Simulation summary

We ran DFT-r2SCAN on lead(IV) oxide (Pnma, #62) and found that its atomic volume is 13 A^3/atom. In the lab, PbO2 (P42/mnm) shows a volume of 13.87 Å³/atom (diffraction).

When lithiated spinel TiLiO2 is calculated with DFT-r2SCAN, the atomic volume is 9 A^3/atom.

When Li3Au2As2 (R-3m) is calculated with DFT-r2SCAN, the atomic volume is 18 A^3/atom.

When MgCaRb2F6 (Fm-3m, #225) is calculated with DFT-PBE, the atomic volume is 16 A^3/atom.